First-principles data

Hf-V-Rh compound Hf2VRh (space group P4/mmm), P4/mmm site ordering, fraction of unlike pairs = 33%
functional: PBEsol
volume: 17.0 A^3/atom

Zn3AsSb (space group Pm-3m)
functional: vdW-DF-C09
volume: 22.0 A^3/atom

tungsten selenide (WSe3) (space group P-42_1m), under biaxial strain of +1.6% in the (001) plane
functional: MACE-MPA-0+D3(BJ) (machine-learned potential)
remark: doubtful: it relaxed to a cell whose proportions differ from the given one's by over 8%
volume: 30.3 A^3/atom

tantalum tungsten molybdenum phosphide (TaWMo2P4) (space group Pmm2)
functional: PBE
volume: 14.9 A^3/atom

ordered BiSbSe1.5Te1.5 (space group R3m)
functional: SevenNet-l3i5+D3(BJ) (machine-learned potential)
volume: 29.7 A^3/atom

CuSbTe2 (space group R3m)
functional: PBEsol
volume: 30.4 A^3/atom

magnesium copper zinc oxide (MgCuZn4O6) (space group P3m1), under biaxial strain of +1.5% in the (0001) plane
functional: MACE-MPA-0 (machine-learned potential)
volume: 12.4 A^3/atom

BaLa3P3S (space group P-6m2)
functional: PET-OMat-S (machine-learned potential)
volume: 33.5 A^3/atom

Ag-Au-In compound AgAu2In3 (space group P3m1)
functional: PET-OMat-S (machine-learned potential)
remark: doubtful: it relaxed to a cell whose proportions differ from the given one's by over 8%
volume: 22.7 A^3/atom

TiTa2C2Si (space group P-3m1)
functional: MACE-MPA-0 (machine-learned potential)
volume: 12.7 A^3/atom

LuTaO4 (space group P2/c)
functional: SevenNet-0+D3(BJ) (machine-learned potential)
volume: 11.8 A^3/atom
expt.: volume = 11.92 Å³/atom (diffraction)

YTaO4 (space group P-4m2)
functional: r2SCAN
volume: 11.4 A^3/atom
expt.: YTaO4 (P2/c): volume = 12.21 Å³/atom (diffraction)